Relaxed structures from a DFT study of C on O's site in MgAl2O4 (Fd-3m)

They can include metastable forms and reference structures, such as a clean host or a free molecule. Learned potentials proposed many of the starting structures, and made any amorphous part.

A periodic cell (Al24CMg12O47, charge -2), relaxed in DD-RSH-CAM with forces of up to 0.18 eV/Å left:
84
Lattice="-8.0847 -4.0424 4.0424 -4.0424 4.0424 8.0847 -4.0424 8.0847 -4.0424" pbc="T T T"
Al -4.042 6.067 -2.019
Al -6.064 8.061 -2.01
O -5.942 6.168 -1.908
O -9.985 3.889 -0.158
O -4.156 6.171 -0.104
O -5.952 7.958 -0.111
Al -2.022 2.019 -0.015
Al -8.07 4.044 -0.003
O -7.887 5.915 0.038
Al -6.049 6.046 -0.003
O -3.919 1.894 0.114
O -6.123 4.136 0.087
Mg -11.178 4.99 0.947
Mg -7.071 1.029 1.031
Mg -7.045 9.107 0.999
O -3.931 0.098 1.924
O -10.213 1.927 1.912
O -2.132 1.894 1.899
O -7.88 4.09 1.868
O -6.157 5.935 1.895
Al -10.106 0.015 2.018
Al -4.033 2.015 2.026
Al -6.04 4.044 1.992
Al -8.147 6.062 2.014
Al -10.112 8.026 2.017
O -8.21 -0.109 2.119
O -5.913 2.147 2.117
O -12.282 3.89 2.139
O -4.128 3.932 2.13
C -10.05 6.125 2.074
O -8.115 8.061 2.171
Mg -9.142 3.157 2.982
Mg -5.089 7.059 3.05
Mg -5.092 -1.049 3.127
O -8.247 -1.911 3.877
O -10.004 -0.109 3.915
O -4.142 2.141 3.921
O -5.927 3.931 3.921
Al -8.09 0.026 4.034
Al -6.084 2.04 4.027
Al -4.025 4.031 4.032
Al -10.116 6.059 3.976
O -8.115 6.219 4.007
O -9.955 8.063 4.005
Al -8.086 8.088 4.038
O -6.22 0.205 4.067
O -8.007 1.982 4.12
Al -12.128 4.043 4.055
O -10.257 4.09 4.245
O -12.085 5.917 4.236
O -6.152 8.224 4.179
O -7.951 10.017 4.173
Mg -11.095 1.029 5.053
Mg -7.068 5.032 5.056
Mg -11.126 9.108 5.079
O -8.055 0.205 5.906
O -6.198 1.931 5.926
O -3.929 4.14 5.94
Al -8.097 2.041 6.04
O -12.038 4.136 6.001
O -10.229 5.936 5.964
O -7.946 8.223 5.971
Al -10.133 4.045 6.085
Al -12.128 6.046 6.075
Al -14.134 8.061 6.06
O -10.008 2.147 6.212
O -8.205 3.932 6.197
O -14.033 6.168 6.182
O -5.963 6.175 6.162
O -12.235 7.956 6.172
Mg -9.001 -1.048 7.032
Mg -9.075 7.059 7.036
Mg -5.057 2.994 7.069
O -8.204 2.141 7.983
O -9.995 3.932 7.996
O -12.229 6.171 7.968
Al -10.099 2.015 8.093
Al -8.093 4.03 8.1
Al -14.143 6.066 8.083
O -10.2 0.098 8.193
O -12.01 1.895 8.205
O -6.185 4.141 8.196
O -10.225 1.894 9.993
Al -12.14 2.018 10.102

A periodic cell (Al24CMg12O47, charge +1, net moment 1 μB), relaxed in DD-RSH-CAM with forces of up to 0.13 eV/Å left:
84
Lattice="-8.0847 -4.0424 4.0424 -4.0424 4.0424 8.0847 -4.0424 8.0847 -4.0424" pbc="T T T"
Al -2.028 4.035 -2.004
Al -4.056 6.034 -1.993
Al -6.082 8.065 -1.984
O -5.963 6.147 -1.879
O -9.988 3.885 -0.119
O -4.148 6.161 -0.092
O -5.943 7.954 -0.081
Al -2.042 2.028 0.014
Al -8.085 4.038 0.034
Al -6.038 6.051 0.011
O -3.923 1.892 0.151
O -6.174 4.156 0.152
O -7.958 5.952 0.17
Mg -11.394 4.788 0.766
Mg -7.068 1.003 1.038
Mg -7.068 9.088 1.021
O -3.926 0.102 1.94
O -10.237 1.896 1.917
O -2.13 1.892 1.935
O -7.954 4.178 1.945
O -6.117 5.949 1.939
Al -6.028 4.023 2.042
C -10.179 6.013 2
O -8.208 -0.113 2.147
Al -4.031 2.011 2.057
Al -7.917 6.066 2.056
O -8.229 7.943 2.144
O -5.946 2.133 2.15
O -12.274 3.88 2.168
O -4.14 3.915 2.159
Mg -9.113 3.042 3.039
Mg -5.059 -1.022 3.074
Mg -5.014 7.077 3.076
O -8.238 -1.896 3.909
O -10.003 -0.112 3.943
O -5.946 3.934 3.944
O -8.225 6.165 3.926
O -10.008 7.93 3.908
Al -6.075 2.044 4.032
O -4.162 2.129 3.961
Al -8.094 0.005 4.054
Al -12.12 4.032 4.071
Al -4.033 4.031 4.065
Al -8.087 8.085 4.064
O -6.178 0.137 4.182
O -7.982 1.918 4.168
O -10.209 4.162 4.21
O -11.985 5.947 4.198
Al -10.097 6.047 4.23
O -6.197 8.181 4.161
O -7.992 9.991 4.162
Mg -11.109 1.005 5.084
Mg -7.078 5.037 5.075
Mg -11.131 9.079 5.076
O -7.956 0.126 5.968
O -6.19 1.951 5.955
O -12.004 4.153 5.984
O -3.924 4.153 5.989
O -10.211 5.949 6.034
O -7.993 8.181 5.956
Al -6.067 0.149 6.066
Al -8.112 2.039 6.075
Al -10.112 4.02 6.124
Al -12.139 6.049 6.116
Al -14.136 8.068 6.069
O -9.995 2.129 6.212
O -8.208 3.93 6.208
O -14.03 6.154 6.195
O -5.97 6.179 6.181
O -12.233 7.954 6.211
Mg -9.073 -1.025 7.09
Mg -5.078 3.032 7.073
Mg -9.079 7.078 7.141
O -8.189 2.127 7.987
O -9.989 3.911 8.01
O -12.246 6.166 8.007
Al -10.094 2.006 8.123
Al -8.084 4.03 8.119
Al -14.147 6.034 8.099
O -10.21 0.097 8.224
O -12 1.89 8.226
O -6.161 4.154 8.229
O -10.215 1.894 10.023
Al -12.136 2.027 10.106

A periodic cell (Al24CMg12O47, charge +1, net moment 3 μB), relaxed in DD-RSH-CAM with forces of up to 0.15 eV/Å left:
84
Lattice="-8.0847 -4.0424 4.0424 -4.0424 4.0424 8.0847 -4.0424 8.0847 -4.0424" pbc="T T T"
Al -2.031 4.034 -2.007
Al -4.052 6.034 -1.996
Al -6.079 8.068 -1.983
O -5.953 6.152 -1.883
O -9.98 3.888 -0.115
O -4.145 6.162 -0.094
O -5.942 7.952 -0.081
Al -2.041 2.029 0.016
Al -8.074 4.03 0.027
Al -6.035 6.047 0.006
O -6.164 4.151 0.149
O -3.921 1.892 0.153
O -7.944 5.942 0.154
Mg -11.382 4.791 0.767
Mg -7.068 1.003 1.038
Mg -7.072 9.083 1.023
O -3.923 0.101 1.942
O -10.235 1.896 1.917
O -2.127 1.894 1.937
O -7.941 4.163 1.934
O -6.12 5.945 1.936
Al -6.025 4.018 2.04
C -10.121 6.045 2.032
Al -7.928 6.051 2.038
O -8.21 -0.113 2.146
Al -4.028 2.01 2.059
O -8.243 7.934 2.135
O -5.942 2.128 2.152
O -12.263 3.889 2.171
O -4.138 3.915 2.162
Mg -9.112 3.046 3.036
Mg -5.055 -1.022 3.078
Mg -5.019 7.072 3.075
O -8.231 -1.891 3.919
O -10.006 -0.113 3.94
O -5.944 3.934 3.945
O -8.24 6.157 3.913
O -10.016 7.937 3.914
Al -6.075 2.043 4.034
O -4.16 2.129 3.964
Al -8.101 0.013 4.053
Al -12.124 4.032 4.077
Al -4.032 4.031 4.068
Al -8.095 8.081 4.057
O -6.186 0.135 4.182
O -7.982 1.921 4.167
O -10.216 4.163 4.207
O -12.001 5.944 4.207
Al -10.116 6.053 4.226
O -6.203 8.178 4.158
O -7.992 9.992 4.16
Mg -11.11 1.005 5.085
Mg -7.082 5.04 5.07
Mg -11.131 9.085 5.081
O -7.973 0.136 5.965
O -6.195 1.95 5.956
O -12.005 4.149 5.987
O -3.922 4.155 5.996
O -10.215 5.95 6.034
O -7.994 8.179 5.95
Al -6.085 0.145 6.071
Al -8.117 2.043 6.073
Al -10.113 4.022 6.123
Al -12.144 6.045 6.115
Al -14.135 8.07 6.071
O -9.998 2.132 6.212
O -8.208 3.933 6.209
O -14.034 6.154 6.198
O -5.968 6.179 6.183
O -12.233 7.95 6.208
Mg -9.076 -1.022 7.094
Mg -5.081 3.03 7.07
Mg -9.076 7.073 7.136
O -8.19 2.13 7.988
O -9.989 3.913 8.011
O -12.247 6.161 8.004
Al -10.095 2.009 8.125
Al -8.083 4.032 8.12
Al -14.147 6.033 8.1
O -10.21 0.1 8.227
O -12.002 1.891 8.229
O -6.156 4.155 8.23
O -10.213 1.897 10.026
Al -12.134 2.028 10.11

A periodic cell (Al24CMg12O47, charge +4), relaxed in r2SCAN with forces of up to 0.15 eV/Å left:
84
Lattice="-8.0847 -4.0424 4.0424 -4.0424 4.0424 8.0847 -4.0424 8.0847 -4.0424" pbc="T T T"
Al -4.015 6.061 -1.988
Al -6.078 8.089 -1.944
O -5.955 6.152 -1.832
O -4.029 6.188 -0.083
Al -2.034 2.073 0.01
Al -7.912 3.925 0.013
Al -5.815 6.079 0.033
O -5.951 7.943 -0.038
O -3.894 1.89 0.127
O -6.142 4.227 0.114
O -8.387 5.9 0.219
O -9.974 4.418 0.268
Mg -11.931 4.505 0.454
C -9.555 5.507 0.84
Mg -7.068 1.017 1.027
Mg -7.083 9.107 1.04
O -3.883 0.111 1.908
O -10.215 1.9 1.861
O -2.116 1.913 1.936
O -7.908 4.177 1.926
O -6.13 5.984 1.877
Al -4.002 2.03 2.035
O -8.213 -0.094 2.096
O -5.93 2.147 2.115
O -4.135 3.942 2.125
Al -5.998 4.031 2.055
O -8.28 7.903 2.117
O -12.247 3.916 2.207
Al -7.894 6.078 2.176
Mg -5.15 -0.869 2.898
Mg -9.134 3.055 3.027
Mg -4.981 7.048 3.058
O -8.207 -1.833 3.913
O -10.019 -0.088 3.913
O -5.932 3.967 3.941
O -8.287 6.148 3.934
O -10.058 7.9 3.851
Al -8.107 0.029 4.022
Al -6.092 2.057 4.004
O -4.157 2.151 3.963
Al -4.025 4.045 4.019
O -6.182 0.139 4.141
O -7.999 1.935 4.133
Al -12.08 4.079 4.064
Al -8.145 8.083 4.058
O -6.243 8.102 4.109
O -7.973 10.077 4.141
O -10.192 4.231 4.192
O -12.003 5.991 4.212
Al -10.129 6.079 4.295
Mg -11.047 1.003 5.099
Mg -7.077 5.046 5.077
Mg -11.121 9.096 5.078
O -7.959 0.115 5.934
O -6.219 1.944 5.897
O -8.011 8.208 5.921
Al -6.105 0.146 6.009
Al -8.116 2.052 6.048
O -12.015 4.185 5.991
Al -10.096 4.046 6.136
O -3.852 4.177 6.139
O -10.245 5.999 6.097
Al -12.162 6.055 6.109
Al -6.075 8.054 6.078
O -9.991 2.16 6.198
O -8.187 3.958 6.206
O -5.966 6.173 6.174
O -14.078 6.256 6.282
O -12.271 7.996 6.269
Mg -9.052 -1.021 7.044
Mg -5.135 2.976 6.961
Mg -9.021 7.088 7.137
O -8.155 2.139 7.976
O -9.983 3.935 8.023
O -12.314 6.195 8.037
Al -10.083 2.039 8.081
Al -8.061 4.044 8.095
Al -14.157 5.853 8.099
O -10.205 0.095 8.163
O -12.001 1.872 8.224
O -5.996 4.167 8.238
Al -10.075 0.038 9.965
O -10.188 1.904 9.974
Al -12.131 2.062 10.099

A periodic cell (Al24CMg12O47, charge +5, atomic moments summing to 0.7 μB), relaxed in r2SCAN with forces of up to 0.11 eV/Å left:
84
Lattice="-8.0847 -4.0424 4.0424 -4.0424 4.0424 8.0847 -4.0424 8.0847 -4.0424" pbc="T T T"
Al -4.152 6.109 -2.014
O -5.981 6.141 -1.87
Al -7.946 4.09 -0.13
O -4.031 6.194 -0.117
Al -2.042 2.027 0.006
Al -6.012 6.09 0.022
O -5.944 7.959 -0.046
O -3.896 1.922 0.126
O -9.926 3.995 0.2
O -6.149 4.165 0.181
O -7.95 5.958 0.169
Mg -11.72 4.675 0.569
Mg -7.086 1.056 1
Mg -7.081 9.121 0.997
C -9.636 3.771 1.579
O -10.012 2.464 1.849
O -3.916 0.104 1.91
O -2.122 1.928 1.915
O -8.369 4.165 1.873
Al -5.9 3.996 2.042
O -6.128 5.886 1.961
Al -7.895 6.132 2.019
O -8.221 -0.092 2.071
Al -2.062 0.02 2.073
Al -4.019 1.99 2.051
O -5.948 2.145 2.117
O -8.258 7.945 2.104
O -12.298 3.941 2.191
O -4.114 3.88 2.167
Mg -5.039 -1.012 3.035
Mg -5 7.085 3.057
O -9.99 0.093 3.842
Mg -9.656 2.494 3.781
O -8.282 6.17 3.834
O -8.242 -1.805 3.897
O -5.953 3.954 3.904
O -10.011 7.945 3.855
Al -8.042 0.033 4.02
Al -6.069 2.055 3.998
O -4.165 2.143 3.961
Al -8.104 8.121 4.035
Al -4.041 4.039 4.052
Al -12.135 4.12 4.075
O -6.143 0.098 4.178
O -7.918 1.916 4.16
O -10.23 4.262 4.215
O -11.982 6.025 4.169
O -6.179 8.232 4.165
O -7.929 10.089 4.171
Al -10.108 6.102 4.274
Mg -7.122 5.016 5.003
Mg -11.137 9.126 5.006
Mg -11.168 0.927 5.146
O -7.924 0.121 5.948
O -6.176 2.001 5.93
O -7.903 8.289 5.941
Al -6.075 0.23 6.035
O -9.981 2.185 6.035
O -12.036 4.219 5.984
O -3.856 4.185 6.041
Al -6.044 7.911 6.032
Al -8.066 2.075 6.07
Al -10.115 4.108 6.136
O -10.213 6.045 6.065
Al -12.136 6.096 6.073
O -8.205 3.979 6.197
O -5.981 6.123 6.162
O -14.062 6.266 6.171
O -12.273 8.036 6.163
Mg -9.059 -1 7.029
Mg -5.083 3.046 7.004
Mg -9.014 7.128 7.128
O -8.202 2.154 7.94
O -10.012 3.938 7.984
Al -14.119 6.007 7.976
O -12.253 6.248 7.951
O -10.212 0.141 8.102
Al -10.1 2.061 8.058
Al -8.086 4.06 8.09
O -12 1.894 8.19
O -6.055 4.17 8.236
Al -10.07 0.044 9.893
O -10.188 1.907 9.99
Al -12.094 2.059 10.072

A periodic cell (Al24CMg12O47, charge +3, atomic moments summing to 0.6 μB), relaxed in r2SCAN with forces of up to 0.26 eV/Å left:
84
Lattice="-8.0847 -4.0424 4.0424 -4.0424 4.0424 8.0847 -4.0424 8.0847 -4.0424" pbc="T T T"
Al -4.018 6.07 -2.021
O -5.977 6.183 -1.867
O -10.038 3.855 -0.128
O -4.075 6.186 -0.108
O -5.945 7.971 -0.095
Al -2.05 2.018 -0.011
Al -8.17 3.977 0.029
Al -5.881 6.105 -0.001
O -3.943 1.922 0.101
O -6.284 4.274 0.095
O -8.444 6.068 0.254
Mg -11.237 4.934 0.888
C -9.704 6.461 0.852
Mg -7.076 0.99 1.006
Mg -7.095 9.108 0.984
O -3.894 0.16 1.88
O -10.209 1.899 1.911
O -2.127 1.93 1.915
O -8.007 4.225 1.927
O -6.169 6.014 1.86
Al -10.099 -0.002 2.034
Al -2.009 0.026 2.022
Al -4.034 2.047 2.002
Al -6.074 4.068 1.992
O -5.981 2.149 2.132
O -4.191 3.949 2.095
Al -7.947 6.104 2.14
O -8.153 -0.132 2.162
O -12.232 3.934 2.156
O -8.193 7.994 2.196
Mg -5.042 -1.009 2.717
Mg -9.076 3.003 3.046
Mg -5.025 7.103 3.039
O -8.257 -1.939 3.915
O -10.001 -0.105 3.938
O -4.21 2.142 3.918
O -5.982 4.038 3.895
O -8.271 6.166 3.926
O -10.025 7.907 3.928
Al -6.068 2.233 4.02
Al -12.083 4.071 4.045
Al -4.028 4.074 4.013
Al -8.146 -0.07 4.057
O -7.877 1.819 4.125
Al -8.073 8.11 4.093
O -10.169 4.197 4.154
O -11.956 5.972 4.157
O -6.19 8.17 4.164
O -8.007 9.993 4.165
O -6.035 -0.373 4.305
Al -10.099 6.063 4.283
Mg -11.091 0.999 5.072
Mg -7.096 5.088 5.086
Mg -11.118 9.08 5.086
O -6.136 1.933 5.892
O -3.951 4.139 5.918
O -11.988 4.152 5.949
O -7.894 0.085 5.951
O -8.002 8.196 5.968
Al -8.084 2.015 6.066
Al -10.098 4.015 6.107
Al -12.151 6.049 6.104
O -10.215 5.957 6.069
Al -6.03 0.157 6.18
O -9.961 2.116 6.156
O -8.185 3.912 6.157
O -14.036 6.137 6.157
O -5.967 6.194 6.16
O -12.254 7.984 6.213
Mg -9.067 -1.019 7.071
Mg -5.046 3.058 7.071
Mg -9.116 7.134 7.153
O -8.161 2.112 7.973
O -9.971 3.897 7.999
O -12.252 6.151 7.999
Al -10.096 1.986 8.065
Al -8.06 4.048 8.058
Al -14.165 6.025 8.079
O -10.219 0.082 8.162
O -12.007 1.912 8.163
O -6.165 4.155 8.192
O -10.246 1.849 9.957
Al -10.128 -0.042 10.078
Al -12.15 2.006 10.079
